LiSrAs in No. 62; r2SCAN+rVV10; static dielectric constant κ: 17
Li4(BH4)(NH2)3 in I213; r²SCAN; static dielectric constant κ: 6
Na₂TeO₄ in No. 55; GGA-PBEsol; static dielectric constant κ: 10
arsenopyrite-type FeAsSe; r²SCAN; static dielectric constant κ: 34
BaC4O4 in I41/a; r²SCAN; static dielectric constant κ: 8
KC₄N₃ in No. 59; r²SCAN; static dielectric constant κ: 5
SbCN3 in R-3c; HSE; static dielectric constant κ: 15
SrZn₂P₂ in No. 164; r2SCAN+rVV10; static dielectric constant κ: 17
KNa2Ag2Cl5 in I4/mmm; r²SCAN; static dielectric constant κ: 12
ZrSn₂S₆ in No. 12; r2SCAN+rVV10; static dielectric constant κ: 24
Na2GeBr4 in Fmm2; r2SCAN+rVV10; static dielectric constant κ: 9
brannerite-type ZnV₂O₆ in No. 12; r2SCAN+rVV10; static dielectric constant κ: 22 [experiment: static permittivity = 14.6 (polycrystal, microwave dielectric measurement)]
TeSeO₄ in No. 4; r2SCAN+rVV10; static dielectric constant κ: 26
cubic ZrO₂ in No. 225; r²SCAN; static dielectric constant κ: 39 [experiment: static permittivity = 27.2 (cubic)]
RbZrCl₅ in No. 12; r2SCAN+rVV10; static dielectric constant κ: 23
KLiO in No. 194; r²SCAN; static dielectric constant κ: 10